First-principles data

Formula, Symmetry, System, Functional, Remark, Result, lab value
Ga2Ir2Ta2Zr, No. 166, -, PET-OMat-S (machine-learned potential), -, E_form -0.51 eV/atom, -
(100) MgBaAsF surface, No. 129, slab thickness = 13.1 Å, DFT (LDA), -, computed bandgap 1.33 eV, -
Al2Co8WTi, No. 156, "neutral vacant Co site (Va_{Co}) (site 1 of 4), vs. pure elements, 36 atoms/cell", DFT-PBEsol, -, formation energy E_f 1.57 eV, -
(010) ThBa2Li2S5 surface, No. 12, slab thickness = 8.4 Å, DFT-r2SCAN, -, electron affinity χ 2.46 eV, -
stannite ZnCu2SiTe4, No. 121, "substitutional Sn on the Zn site (Sn_{Zn}), 1-in-4 replacement", r2SCAN+D3(BJ)-ATM, doubtful: it includes the strain energy of another functional's geometry, energy of substitution 1.81 eV, -
IrNi2MgO6, No. 146, "substitutional Sn on the Ni site (Sn_{Ni}) (site 1 of 2), 1-in-8 replacement", DFT-HSE06, doubtful: it includes the strain energy of another functional's geometry, energy of substitution -1.87 eV, -
Ga3NPAs, No. 156, "neutral H interstitial (H_{i}), supercell of 48 atoms", DFT-r2SCAN, "doubtful: the moment doesn't fit the electron count, so bands are partly filled on this k-mesh", M_tot per cell 0.556 μ_B; maximum site-projected spin moment 0.041 μ_B, -
SnHfSe4, No. 164, "substitutional In on the Hf site (In_{Hf}), 1-in-4 replacement", rev-vdW-DF2, doubtful, energy of substitution 3.56 eV, -
orthorhombic magnesium germanium nitride, -, "substitutional Cd on the Mg site (Cd_{Mg}), doped with 12.5% cadmium", DD-r2SCANH, -, computed maximum gap around the Fermi energy 4.612 eV; computed energy separation between the highest filled and lowest empty states 4.612 eV, "MgGeN2 (Pna21): band gap 4.28 eV (film, optical transmittance)"
MgMoO4 (magnesium molybdate), No. 63, "substitutional S on the O site (S_{O}) (3-fold site), 1-in-24 replacement", DSH, -, computed maximum gap around the Fermi energy 5.881 eV; computed energy separation between the highest filled and lowest empty states 5.881 eV, "undoped MgMoO4 (C2/m): band gap 4.97 eV (single crystal, optical absorption edge)"
TiMo3, Fm-3m, "(110) surface, 4.4 Å film", DFT (LDA), doubtful: it includes the strain energy of another functional's geometry, γ_surf 3.04 J/m^2, -
SnAu, No. 62, -, WC, -, computed bandgap 0.00 eV, "SnAu (B8_1, P63/mmc): band gap 0 eV (a metal, no gap)"
TiZrHf2Se8, No. 12, "nanosheet, 2 ML", rVV10, -, electron band mass 0.39 m_e, -
(110) Al4ScY5 surface, No. 123, slab thickness = 5.0 Å, DFT-r2SCAN, -, γ_surf 1.12 J/m^2, -
YRuSn2, Cmcm, "(001) surface, 11.0 Å film", MS0, -, DOS within ~0.2 eV of E_F 0.548 states/eV per atom, -
Bi3Hf2Cu, No. 115, "substitutional Zn on the Cu site (Zn_{Cu}), 1-in-4 replacement", vdW-DF, doubtful: it includes the strain energy of another functional's geometry, energy of substitution -0.37 eV, -
(010) double perovskite NiMnSc2O6 surface, -, slab thickness = 5.3 Å, DFT-HSE06, not the ground state, maximum site-projected spin moment 2.635 μ_B, -
Ge3STe2, No. 1, "substitutional O on the S site (O_{S}) (site 2 of 2), 1-in-8 replacement", WC, -, computed maximum gap around the Fermi energy 0.385 eV; computed energy separation between the highest filled and lowest empty states 0.385 eV, -
GdKS2, No. 166, -, TASK, -, maximum site-projected spin moment 6.764 μ_B, -
SnGe, P-4m2, "Mn substituting for Sn (site 1 of 2), 1 in 16", MACE-MPA-0 (machine-learned potential), -, energy of substitution 1.11 eV, -
Sn2Ge5, No. 2, "substitutional P on the Ge site (P_{Ge}) (site 2 of 5), 1-in-20 replacement", DFT-r2SCAN, doubtful, energy of substitution 0.53 eV, -
fluorite-type nickel disilicide, -, -, DFT-HSE06, -, DOS within ~0.4 eV of E_F 0.247 states/eV per atom, -
VTiNb2O8, No. 65, -, CHGNet 0.3.0 (machine-learned potential), -, mean atomic volume 11.6 Å3/atom, -
(010) LiSeAsS surface, No. 8, slab thickness = 13.2 Å, DFT-PBEsol, -, ionisation energy 5.19 eV, -
AlIn6N7, No. 160, "substitutional Ga on the Al site (Ga_{Al}), 1-in-4 replacement", DFT-r2SCAN, -, "a-axis lattice constant 3.473 Å; c-axis length 59.85 Å; ⟨d_NN⟩ (dopant site, 4-fold coordination) 2.075 Å; atomic volume change ΔΩ/Ω_0 0.257 %", -
SrNiO3 (strontium nickelate), No. 62, "(001)-oriented surface, slab thickness = 10.7 Å", DFT-PBEsol, -, DOS within ~0.2 eV of E_F 0.654 states/eV per atom, -
Sn2Cd2Pb4AsTe7, No. 1, near pair, MACE-MPA-0 (machine-learned potential), "doubtful: the cells may differ in a second way, such as a distortion that only some of them made, so their differences needn't come from the stated change", defect pairing energy (negative when pairing is favourable) 0.153 eV, -
(100) Ga3In2As3Sb2 surface, No. 44, slab thickness = 6.3 Å, HLE16, -, electron affinity χ 4.77 eV, -
Ni3Al8, C2/m, "neutral Al vacancy (site 4 of 4), 33-atom cell", HSE12s, -, DOS within ~0.4 eV of E_F 0.368 states/eV per atom, -
TaNb9C5, P3m1, "Si substituting for C (site 5 of 5), 20% Si", r2SCAN+SOC, -, DOS within ~0.4 eV of E_F 0.473 states/eV per atom, -
CdZnGe2N4, No. 7, -, SevenNet-0 (machine-learned potential), -, mean atomic volume 12.7 Å3/atom, -
Ta4N5, No. 87, "substitutional Se on the N site (Se_{N}) (5-fold site), 1-in-20 replacement", r2SCAN+SOC, doubtful: it includes the strain energy of another functional's geometry, energy of substitution 4.30 eV, -